Simulation summary

## jacobsite (MnFe2O4)
HSE results
remark: without scattering by spins
a-axis lattice thermal conductivity at 300 K (BTE, HSE06): 14.88 W/(m K)
κL along b at 300 K (BTE, HSE06): 14.88 W/(m K)
lattice thermal conductivity along the c axis at 300 K (BTE, HSE06): 14.88 W/(m K)
mean lattice contribution to the thermal conductivity at 300 K with all elements monoisotopic (Boltzmann equation, HSE06): 14.90 W/(m K)
largest principal value of the lattice thermal conductivity tensor at 300 K (HSE06, phonon BTE): 14.88 W/(m K)

## Sr2CaTeO6 in P21/c
r²SCAN results
calculated Eg: 4.33 eV
observed: band gap = 3.75 eV (monoclinic double perovskite, ceramic, UV-vis diffuse reflectance)

## cubic SrZrO3
r²SCAN results
density ρ: 5.28 g/cc
decomposition energy (negative if stable): 51 meV/atom
cohesive energy: 6.74 eV atom⁻¹
observed: density = 5.48 g/cm³ (cubic perovskite, pycnometry)

## YFe2Ge2 in I4/mmm
r2SCAN, with independent particles results
film extinction coefficient at 365 nm: 1.91
refractive index n of the film at 365 nm: 2.66

## half-Heusler MgNiSb in F-43m
r²SCAN results
ρ × λ: 10.4 10⁻¹⁶ Ω m²
best-axis ρλ product: 10.4 10⁻¹⁶ Ω m²
ρ0λ along the worst transport axis: 10.4 10⁻¹⁶ Ω m²
spin polarization of the current (negative for minority spin): 0.00 %

## hafnium tin oxide (HfSnO4) in P2/c, temperature: 300, mass of: O, mass: 64.0
Boltzmann equation in r2SCAN, with O's mass set to 64 results
directionally averaged κL at 300 K from the r2SCAN phonon BTE with one element's mass altered: 9.40 W/(m K)
r2SCAN Boltzmann-transport lattice thermal conductivity κl along the best-conducting direction at 300 K after mass substitution on one element: 10.35 W/(m K)
minimum over directions of the lattice thermal conductivity κl at 300 K from r2SCAN Boltzmann transport with mass substitution on one element: 8.48 W/(m K)
lattice thermal conductivity anisotropy κ_max/κ_min at 300 K with one element's mass changed (BTE, r2SCAN): 1.22
κ_lat (avg., isotopically pure, 300 K, r2SCAN-BTE, mass of one element modified): 9.45 W/(m K)
average frequency-normalised phonon broadening at 300 K from Boltzmann transport in r2SCAN with a modified mass for one element: 0.98 %

## SnSiTe3 in P-31m
r²SCAN results
mean atomic volume: 33.0 A^3/atom

## yttrium zirconium nitride (YZr3N4) in Cmmm
phonons alone in r2SCAN, at 300 K results
electron λ_mfp (300 K, r2SCAN): 5.7 nm

## Hf2Pd3Hg intermetallic in P4mm
r2SCAN, from the Fermi surface results
average unscreened plasma frequency: 3.59 eV

## Ce6VO12 in R-3
r²SCAN results
total magnetic moment per atom: 0.26 μB per atom

## barium beryllium phosphide (BaBe2P2) in I4/mmm
HSE results
calculated Eg: 0.82 eV

## zirconium germanide (ZrGe2) in Cmcm
a learned potential, Reuss's bound at 300 K, on a structure that the potential relaxed and DFT didn't results
Reuss bulk modulus at 300 K from a machine-learning interatomic potential: 114.1 GPa

## barium copper oxide (BaCu2O2) in I4_1/amd
harmonic phonons in HSE06 (as a correction to r2SCAN's) results
average phonon frequency (HSE06): 239 cm-1
ZPE (HSE06): 44.5 meV/atom
lowest HSE06 phonon frequency among modes that double the primitive cell (negative if imaginary): 46.2 cm-1
upper limit of the phonon spectrum calculated with HSE06: 634 cm-1

## Li4P2O7 in P-1
HSE results
ΔEf: -2.47 eV atom⁻¹

## yttrium iron chromium oxide (Y2FeCrO6) in P2_1/c, (001) face
r2SCAN+U results
surface energy: 1.56 J m-2

## zirconium tantalum carbide (Zr3TaC4) in R-3m
r²SCAN results
mean atomic volume: 12.5 A^3/atom

## Y5In3 intermetallic in P6_3/mcm
r²SCAN results
mean atomic volume: 29.4 A^3/atom

## magnesium zinc telluride (MgZn2Te3) in Cmc2_1
HSE results
calculated minimum vertical gap between the valence and conduction bands: 2.61 eV

## YPd2Al intermetallic in P6_3/mmc
r²SCAN results
ΔEf: -0.96 eV atom⁻¹

## Bi2Ru2O7 pyrochlore
r2SCAN, for the best-conducting or the mean polarisation results
remark: above a zero of ε1 at 0.24 eV that is too damped to count
Epl of the lowest plasmon mode (best-conducting or average polarization): 10.35 eV

## BaSiN2 in Cmce
Boltzmann equation in r2SCAN results
off-diagonal share of κ_lat at 300 K with the r2SCAN meta-GGA: 2.99 %
anisotropy factor κ_lat(max)/κ_lat(min) at T = 300 K from the BTE with the r2SCAN meta-GGA: 2.62
minimum over directions of the lattice thermal conductivity κl at 300 K from r2SCAN Boltzmann transport: 3.86 W/(m K)
mean relative phonon linewidth at 300 K (r2SCAN): 1.3 %
average lattice thermal conductivity at 300 K from the Boltzmann transport equation with r2SCAN: 7.71 W/(m K)

## Li2MgGeTe4 in I-4
HSEsol results
mean atomic volume: 30.5 A^3/atom

## barium nickel uranium oxide (Ba2NiUO6) in Fm-3m, (111) face, same facet, different termination
r2SCAN+U results
remark: may be polar
surface energy: 1.40 J m-2

## Cu2ZnSiSe2S2 in C2
r²SCAN results
lattice thermal conductivity along the most conductive direction at 300 K (BTE, r2SCAN): 5.84 W/(m K)

## Sr2Au3Bi intermetallic in Pmmn
r²SCAN results
density ρ: 9.78 g/cc
decomposition energy (negative if stable): 43 meV/atom
cohesive energy: 3.47 eV atom⁻¹
Fermi-level density of states: 0.30 per eV per atom

## Nb8Os in I4/mmm
Eliashberg theory (on r2SCAN's linear response, with PBEsol's spin-orbit correction) results
coherence length ξ of the defect-free superconductor from r2SCAN, with any correction for spin-orbit interaction: 137 nm
λ⟨ω²⟩ (r2SCAN, with any SOC correction): 241 meV²
logarithmic moment ω_log of the Eliashberg spectral function at the r2SCAN level, after any spin-orbit correction: 17.1 meV

## ScHf5 intermetallic in P-62m, (30-31) face
r²SCAN results
surface energy: 2.02 J m-2

## K2NiF4-type CaNdAlO4 in I4mm, (100) face
r²SCAN results
surface energy: 1.49 J m-2

## cobalt gallium germanide (Co2Ga2Ge) in P-3m1
r²SCAN results
density ρ: 8.25 g/cc
decomposition energy (negative if stable): 18 meV/atom
cohesive energy: 3.93 eV atom⁻¹
Fermi-level density of states: 0.61 per eV per atom

## yttrium bismuth telluride (YBiTe3) in R3m
r2SCAN+rVV10 results
ΔEf: -0.95 eV atom⁻¹

## CrZn5 intermetallic in Cmmm
r²SCAN results
mean atomic volume: 14.2 A^3/atom

## HfTi5N5 in C2/m
r²SCAN results
total magnetic moment per atom: 0.00 μB per atom